Simulation summary

With DFT-r2SCAN, we obtain for Zn3BeSe4 (R3m) a r2SCAN phonon thermal conductivity in the a direction at 300 K from Boltzmann transport theory of 16.24 W/m·K, a b-axis lattice thermal conductivity at 300 K from the Boltzmann transport equation with r2SCAN of 16.24 W/m·K, a c-axis phonon thermal conductivity κ_ph at T = 300 K (Boltzmann transport equation, r²SCAN meta-GGA) of 14.12 W/m·K, a MFP below which phonons contribute 50% of κ_lat at 300 K (r²SCAN, BTE) of 198.9 nm, a direction-averaged phonon thermal conductivity of the isotopically pure crystal at 300 K from the Boltzmann transport equation with r2SCAN of 16.32 W/m·K and a 4-phonon to total scattering rate ratio for heat-carrying modes (phonon BTE, r2SCAN, 300 K) of 12.6 %.

With DFT-r2SCAN, we obtain for β-NaVO3 a r2SCAN phonon thermal conductivity in the a direction at 300 K from Boltzmann transport theory of 1.27 W/m·K, a b-axis lattice thermal conductivity at 300 K from the Boltzmann transport equation with r2SCAN of 3.93 W/m·K, a c-axis phonon thermal conductivity κ_ph at T = 300 K (Boltzmann transport equation, r²SCAN meta-GGA) of 0.95 W/m·K, a MFP below which phonons contribute 50% of κ_lat at 300 K (r²SCAN, BTE) of 3.3 nm, a direction-averaged phonon thermal conductivity of the isotopically pure crystal at 300 K from the Boltzmann transport equation with r2SCAN of 2.06 W/m·K and a 4-phonon to total scattering rate ratio for heat-carrying modes (phonon BTE, r2SCAN, 300 K) of 21.6 %.

With DFT-r2SCAN, we obtain for Cd4BeTe5 (I-4) a r2SCAN phonon thermal conductivity in the a direction at 300 K from Boltzmann transport theory of 4.08 W/m·K, a b-axis lattice thermal conductivity at 300 K from the Boltzmann transport equation with r2SCAN of 4.08 W/m·K, a c-axis phonon thermal conductivity κ_ph at T = 300 K (Boltzmann transport equation, r²SCAN meta-GGA) of 3.54 W/m·K, a MFP below which phonons contribute 50% of κ_lat at 300 K (r²SCAN, BTE) of 183.0 nm, a direction-averaged phonon thermal conductivity of the isotopically pure crystal at 300 K from the Boltzmann transport equation with r2SCAN of 3.95 W/m·K and a 4-phonon to total scattering rate ratio for heat-carrying modes (phonon BTE, r2SCAN, 300 K) of 16.2 %.

With DFT-r2SCAN, we obtain for pyrite-type MgSe2 (Pa-3) a r2SCAN phonon thermal conductivity in the a direction at 300 K from Boltzmann transport theory of 6.41 W/m·K, a b-axis lattice thermal conductivity at 300 K from the Boltzmann transport equation with r2SCAN of 6.41 W/m·K, a c-axis phonon thermal conductivity κ_ph at T = 300 K (Boltzmann transport equation, r²SCAN meta-GGA) of 6.41 W/m·K, a MFP below which phonons contribute 50% of κ_lat at 300 K (r²SCAN, BTE) of 38.0 nm, a direction-averaged phonon thermal conductivity of the isotopically pure crystal at 300 K from the Boltzmann transport equation with r2SCAN of 6.84 W/m·K and a 4-phonon to total scattering rate ratio for heat-carrying modes (phonon BTE, r2SCAN, 300 K) of 8.9 %.

Calculations on BaSF (C2/m, no. 12) with DFT-r2SCAN yield a r2SCAN phonon thermal conductivity in the a direction at 300 K from Boltzmann transport theory of 3.07 W/m·K, a b-axis lattice thermal conductivity at 300 K from the Boltzmann transport equation with r2SCAN of 3.16 W/m·K, a c-axis phonon thermal conductivity κ_ph at T = 300 K (Boltzmann transport equation, r²SCAN meta-GGA) of 2.37 W/m·K, a MFP below which phonons contribute 50% of κ_lat at 300 K (r²SCAN, BTE) of 15.7 nm, a direction-averaged phonon thermal conductivity of the isotopically pure crystal at 300 K from the Boltzmann transport equation with r2SCAN of 2.82 W/m·K and a 4-phonon to total scattering rate ratio for heat-carrying modes (phonon BTE, r2SCAN, 300 K) of 8.2 %.

Calculations on β-NaFeO2-type ZnGeN2 with r²SCAN+rVV10 yield a r2SCAN phonon thermal conductivity in the a direction at 300 K from Boltzmann transport theory of 64.75 W/m·K, a b-axis lattice thermal conductivity at 300 K from the Boltzmann transport equation with r2SCAN of 66.55 W/m·K, a c-axis phonon thermal conductivity κ_ph at T = 300 K (Boltzmann transport equation, r²SCAN meta-GGA) of 69.21 W/m·K, a MFP below which phonons contribute 50% of κ_lat at 300 K (r²SCAN, BTE) of 468.1 nm, a direction-averaged phonon thermal conductivity of the isotopically pure crystal at 300 K from the Boltzmann transport equation with r2SCAN of 72.56 W/m·K and a 4-phonon to total scattering rate ratio for heat-carrying modes (phonon BTE, r2SCAN, 300 K) of 3.7 %.

Calculations on cubic double perovskite Ba2MgWO6 with DFT-r2SCAN yield a r2SCAN phonon thermal conductivity in the a direction at 300 K from Boltzmann transport theory of 7.58 W/m·K, a b-axis lattice thermal conductivity at 300 K from the Boltzmann transport equation with r2SCAN of 7.58 W/m·K, a c-axis phonon thermal conductivity κ_ph at T = 300 K (Boltzmann transport equation, r²SCAN meta-GGA) of 7.58 W/m·K, a MFP below which phonons contribute 50% of κ_lat at 300 K (r²SCAN, BTE) of 38.9 nm, a direction-averaged phonon thermal conductivity of the isotopically pure crystal at 300 K from the Boltzmann transport equation with r2SCAN of 7.66 W/m·K and a 4-phonon to total scattering rate ratio for heat-carrying modes (phonon BTE, r2SCAN, 300 K) of 6.0 %.

With r²SCAN+rVV10, we obtain for Sb2OSe2 (C2/m, no. 12) a r2SCAN phonon thermal conductivity in the a direction at 300 K from Boltzmann transport theory of 0.90 W/m·K, a b-axis lattice thermal conductivity at 300 K from the Boltzmann transport equation with r2SCAN of 4.56 W/m·K, a c-axis phonon thermal conductivity κ_ph at T = 300 K (Boltzmann transport equation, r²SCAN meta-GGA) of 1.04 W/m·K, a MFP below which phonons contribute 50% of κ_lat at 300 K (r²SCAN, BTE) of 14.4 nm, a direction-averaged phonon thermal conductivity of the isotopically pure crystal at 300 K from the Boltzmann transport equation with r2SCAN of 2.16 W/m·K and a 4-phonon to total scattering rate ratio for heat-carrying modes (phonon BTE, r2SCAN, 300 K) of 11.9 %.

Calculations on BaMg2O3 (Immm, no. 71) with DFT-r2SCAN yield a r2SCAN phonon thermal conductivity in the a direction at 300 K from Boltzmann transport theory of 9.56 W/m·K, a b-axis lattice thermal conductivity at 300 K from the Boltzmann transport equation with r2SCAN of 11.14 W/m·K, a c-axis phonon thermal conductivity κ_ph at T = 300 K (Boltzmann transport equation, r²SCAN meta-GGA) of 7.90 W/m·K, a MFP below which phonons contribute 50% of κ_lat at 300 K (r²SCAN, BTE) of 12.0 nm, a direction-averaged phonon thermal conductivity of the isotopically pure crystal at 300 K from the Boltzmann transport equation with r2SCAN of 9.73 W/m·K and a 4-phonon to total scattering rate ratio for heat-carrying modes (phonon BTE, r2SCAN, 300 K) of 7.3 %.

With r²SCAN+rVV10, we obtain for ZrTeS (P3m1, no. 156) (remark: without scattering by electrons) a r2SCAN phonon thermal conductivity in the a direction at 300 K from Boltzmann transport theory of 12.16 W/m·K, a b-axis lattice thermal conductivity at 300 K from the Boltzmann transport equation with r2SCAN of 12.16 W/m·K, a c-axis phonon thermal conductivity κ_ph at T = 300 K (Boltzmann transport equation, r²SCAN meta-GGA) of 1.91 W/m·K, a direction-averaged phonon thermal conductivity of the isotopically pure crystal at 300 K from the Boltzmann transport equation with r2SCAN of 8.95 W/m·K and a r2SCAN Boltzmann-transport lattice thermal conductivity κ_l along the best-conducting direction at 300 K of 12.16 W/m·K.

Calculations on Ga2AlN3 (Imm2, no. 44) with DFT-r2SCAN yield a r2SCAN phonon thermal conductivity in the a direction at 300 K from Boltzmann transport theory of 149.62 W/m·K, a b-axis lattice thermal conductivity at 300 K from the Boltzmann transport equation with r2SCAN of 113.78 W/m·K, a c-axis phonon thermal conductivity κ_ph at T = 300 K (Boltzmann transport equation, r²SCAN meta-GGA) of 116.80 W/m·K, a MFP below which phonons contribute 50% of κ_lat at 300 K (r²SCAN, BTE) of 376.0 nm, a direction-averaged phonon thermal conductivity of the isotopically pure crystal at 300 K from the Boltzmann transport equation with r2SCAN of 136.72 W/m·K and a 4-phonon to total scattering rate ratio for heat-carrying modes (phonon BTE, r2SCAN, 300 K) of 2.0 %.

Calculations on HgZnTe2 (P-4m2, no. 115) with r²SCAN+rVV10 yield a r2SCAN phonon thermal conductivity in the a direction at 300 K from Boltzmann transport theory of 1.68 W/m·K, a b-axis lattice thermal conductivity at 300 K from the Boltzmann transport equation with r2SCAN of 1.68 W/m·K, a c-axis phonon thermal conductivity κ_ph at T = 300 K (Boltzmann transport equation, r²SCAN meta-GGA) of 1.05 W/m·K, a MFP below which phonons contribute 50% of κ_lat at 300 K (r²SCAN, BTE) of 12.8 nm, a direction-averaged phonon thermal conductivity of the isotopically pure crystal at 300 K from the Boltzmann transport equation with r2SCAN of 1.48 W/m·K and a 4-phonon to total scattering rate ratio for heat-carrying modes (phonon BTE, r2SCAN, 300 K) of 31.8 %.

Experimentally, Al2O3 (R-3c) has a thermal conductivity of 36.3 W/(m K) (in the basal plane, 295 K, beam-offset frequency-domain thermoreflectance). Experimentally, Al2O3 (phase not stated) has a thermal conductivity of 0.35 W/(cm K) (along c, 298 K). With r²SCAN+rVV10, we obtain for theta-Al2O3 (C2/m, no. 12) a r2SCAN phonon thermal conductivity in the a direction at 300 K from Boltzmann transport theory of 29.79 W/m·K, a b-axis lattice thermal conductivity at 300 K from the Boltzmann transport equation with r2SCAN of 53.54 W/m·K, a c-axis phonon thermal conductivity κ_ph at T = 300 K (Boltzmann transport equation, r²SCAN meta-GGA) of 35.86 W/m·K, a MFP below which phonons contribute 50% of κ_lat at 300 K (r²SCAN, BTE) of 53.7 nm, a direction-averaged phonon thermal conductivity of the isotopically pure crystal at 300 K from the Boltzmann transport equation with r2SCAN of 40.12 W/m·K and a 4-phonon to total scattering rate ratio for heat-carrying modes (phonon BTE, r2SCAN, 300 K) of 3.2 %.

Calculations on AuAsS (Pca21, no. 29) with r²SCAN+rVV10 yield a r2SCAN phonon thermal conductivity in the a direction at 300 K from Boltzmann transport theory of 2.00 W/m·K, a b-axis lattice thermal conductivity at 300 K from the Boltzmann transport equation with r2SCAN of 20.77 W/m·K, a c-axis phonon thermal conductivity κ_ph at T = 300 K (Boltzmann transport equation, r²SCAN meta-GGA) of 16.66 W/m·K, a MFP below which phonons contribute 50% of κ_lat at 300 K (r²SCAN, BTE) of 101.2 nm, a direction-averaged phonon thermal conductivity of the isotopically pure crystal at 300 K from the Boltzmann transport equation with r2SCAN of 13.16 W/m·K and a 4-phonon to total scattering rate ratio for heat-carrying modes (phonon BTE, r2SCAN, 300 K) of 11.5 %.

Calculations on TiSn2O6 (P42/mnm, no. 136) with DFT-r2SCAN yield a r2SCAN phonon thermal conductivity in the a direction at 300 K from Boltzmann transport theory of 17.64 W/m·K, a b-axis lattice thermal conductivity at 300 K from the Boltzmann transport equation with r2SCAN of 17.64 W/m·K, a c-axis phonon thermal conductivity κ_ph at T = 300 K (Boltzmann transport equation, r²SCAN meta-GGA) of 21.09 W/m·K, a MFP below which phonons contribute 50% of κ_lat at 300 K (r²SCAN, BTE) of 63.0 nm, a direction-averaged phonon thermal conductivity of the isotopically pure crystal at 300 K from the Boltzmann transport equation with r2SCAN of 19.25 W/m·K and a 4-phonon to total scattering rate ratio for heat-carrying modes (phonon BTE, r2SCAN, 300 K) of 3.6 %.

With DFT-r2SCAN, we obtain for Pb2Lu2O7 (Fd-3m, no. 227) a r2SCAN phonon thermal conductivity in the a direction at 300 K from Boltzmann transport theory of 2.72 W/m·K, a b-axis lattice thermal conductivity at 300 K from the Boltzmann transport equation with r2SCAN of 2.72 W/m·K, a c-axis phonon thermal conductivity κ_ph at T = 300 K (Boltzmann transport equation, r²SCAN meta-GGA) of 2.72 W/m·K, a MFP below which phonons contribute 50% of κ_lat at 300 K (r²SCAN, BTE) of 35.4 nm, a direction-averaged phonon thermal conductivity of the isotopically pure crystal at 300 K from the Boltzmann transport equation with r2SCAN of 2.72 W/m·K and a 4-phonon to total scattering rate ratio for heat-carrying modes (phonon BTE, r2SCAN, 300 K) of 10.1 %.

Calculations on Li2Mg3Ti6O16 (P21) with DFT-r2SCAN yield a r2SCAN phonon thermal conductivity in the a direction at 300 K from Boltzmann transport theory of 4.74 W/m·K, a b-axis lattice thermal conductivity at 300 K from the Boltzmann transport equation with r2SCAN of 4.93 W/m·K, a c-axis phonon thermal conductivity κ_ph at T = 300 K (Boltzmann transport equation, r²SCAN meta-GGA) of 4.78 W/m·K, a MFP below which phonons contribute 50% of κ_lat at 300 K (r²SCAN, BTE) of 77.3 nm, a direction-averaged phonon thermal conductivity of the isotopically pure crystal at 300 K from the Boltzmann transport equation with r2SCAN of 4.82 W/m·K and a 4-phonon to total scattering rate ratio for heat-carrying modes (phonon BTE, r2SCAN, 300 K) of 4.3 %.

Calculations on CaInON (Pca21, no. 29) with DFT-r2SCAN yield a r2SCAN phonon thermal conductivity in the a direction at 300 K from Boltzmann transport theory of 15.93 W/m·K, a b-axis lattice thermal conductivity at 300 K from the Boltzmann transport equation with r2SCAN of 11.79 W/m·K, a c-axis phonon thermal conductivity κ_ph at T = 300 K (Boltzmann transport equation, r²SCAN meta-GGA) of 21.11 W/m·K, a MFP below which phonons contribute 50% of κ_lat at 300 K (r²SCAN, BTE) of 40.1 nm, a direction-averaged phonon thermal conductivity of the isotopically pure crystal at 300 K from the Boltzmann transport equation with r2SCAN of 16.46 W/m·K and a 4-phonon to total scattering rate ratio for heat-carrying modes (phonon BTE, r2SCAN, 300 K) of 4.3 %.

With DFT-r2SCAN, we obtain for CaZrGeO5 (P-1, no. 2) a r2SCAN phonon thermal conductivity in the a direction at 300 K from Boltzmann transport theory of 2.61 W/m·K, a b-axis lattice thermal conductivity at 300 K from the Boltzmann transport equation with r2SCAN of 2.95 W/m·K, a c-axis phonon thermal conductivity κ_ph at T = 300 K (Boltzmann transport equation, r²SCAN meta-GGA) of 2.73 W/m·K, a MFP below which phonons contribute 50% of κ_lat at 300 K (r²SCAN, BTE) of 6.3 nm, a direction-averaged phonon thermal conductivity of the isotopically pure crystal at 300 K from the Boltzmann transport equation with r2SCAN of 2.83 W/m·K and a 4-phonon to total scattering rate ratio for heat-carrying modes (phonon BTE, r2SCAN, 300 K) of 11.3 %.

With r²SCAN+rVV10, we obtain for BaSrLaBiO6 (P-1) a r2SCAN phonon thermal conductivity in the a direction at 300 K from Boltzmann transport theory of 1.62 W/m·K, a b-axis lattice thermal conductivity at 300 K from the Boltzmann transport equation with r2SCAN of 1.60 W/m·K, a c-axis phonon thermal conductivity κ_ph at T = 300 K (Boltzmann transport equation, r²SCAN meta-GGA) of 1.53 W/m·K, a MFP below which phonons contribute 50% of κ_lat at 300 K (r²SCAN, BTE) of 17.8 nm, a direction-averaged phonon thermal conductivity of the isotopically pure crystal at 300 K from the Boltzmann transport equation with r2SCAN of 1.58 W/m·K and a 4-phonon to total scattering rate ratio for heat-carrying modes (phonon BTE, r2SCAN, 300 K) of 20.0 %.

Calculations on MgP2 (Pna21) with r²SCAN+rVV10 yield a r2SCAN phonon thermal conductivity in the a direction at 300 K from Boltzmann transport theory of 10.13 W/m·K, a b-axis lattice thermal conductivity at 300 K from the Boltzmann transport equation with r2SCAN of 10.80 W/m·K, a c-axis phonon thermal conductivity κ_ph at T = 300 K (Boltzmann transport equation, r²SCAN meta-GGA) of 13.48 W/m·K, a MFP below which phonons contribute 50% of κ_lat at 300 K (r²SCAN, BTE) of 128.6 nm, a direction-averaged phonon thermal conductivity of the isotopically pure crystal at 300 K from the Boltzmann transport equation with r2SCAN of 11.58 W/m·K and a 4-phonon to total scattering rate ratio for heat-carrying modes (phonon BTE, r2SCAN, 300 K) of 8.1 %.

With DFT-r2SCAN, we obtain for GaAl3N4 (Pm, no. 6) a r2SCAN phonon thermal conductivity in the a direction at 300 K from Boltzmann transport theory of 123.19 W/m·K, a b-axis lattice thermal conductivity at 300 K from the Boltzmann transport equation with r2SCAN of 174.74 W/m·K, a c-axis phonon thermal conductivity κ_ph at T = 300 K (Boltzmann transport equation, r²SCAN meta-GGA) of 130.70 W/m·K, a MFP below which phonons contribute 50% of κ_lat at 300 K (r²SCAN, BTE) of 519.1 nm, a direction-averaged phonon thermal conductivity of the isotopically pure crystal at 300 K from the Boltzmann transport equation with r2SCAN of 148.45 W/m·K and a 4-phonon to total scattering rate ratio for heat-carrying modes (phonon BTE, r2SCAN, 300 K) of 2.0 %.

Calculations on Ba3Mo2O9 (R-3c) with DFT-r2SCAN yield a r2SCAN phonon thermal conductivity in the a direction at 300 K from Boltzmann transport theory of 1.08 W/m·K, a b-axis lattice thermal conductivity at 300 K from the Boltzmann transport equation with r2SCAN of 1.08 W/m·K, a c-axis phonon thermal conductivity κ_ph at T = 300 K (Boltzmann transport equation, r²SCAN meta-GGA) of 1.38 W/m·K, a MFP below which phonons contribute 50% of κ_lat at 300 K (r²SCAN, BTE) of 5.9 nm, a direction-averaged phonon thermal conductivity of the isotopically pure crystal at 300 K from the Boltzmann transport equation with r2SCAN of 1.19 W/m·K and a 4-phonon to total scattering rate ratio for heat-carrying modes (phonon BTE, r2SCAN, 300 K) of 23.3 %.

Calculations on Ca3UO6 (R-3, no. 148) with DFT-r2SCAN yield a r2SCAN phonon thermal conductivity in the a direction at 300 K from Boltzmann transport theory of 6.32 W/m·K, a b-axis lattice thermal conductivity at 300 K from the Boltzmann transport equation with r2SCAN of 6.32 W/m·K, a c-axis phonon thermal conductivity κ_ph at T = 300 K (Boltzmann transport equation, r²SCAN meta-GGA) of 6.03 W/m·K, a MFP below which phonons contribute 50% of κ_lat at 300 K (r²SCAN, BTE) of 55.2 nm, a direction-averaged phonon thermal conductivity of the isotopically pure crystal at 300 K from the Boltzmann transport equation with r2SCAN of 6.24 W/m·K and a 4-phonon to total scattering rate ratio for heat-carrying modes (phonon BTE, r2SCAN, 300 K) of 3.1 %.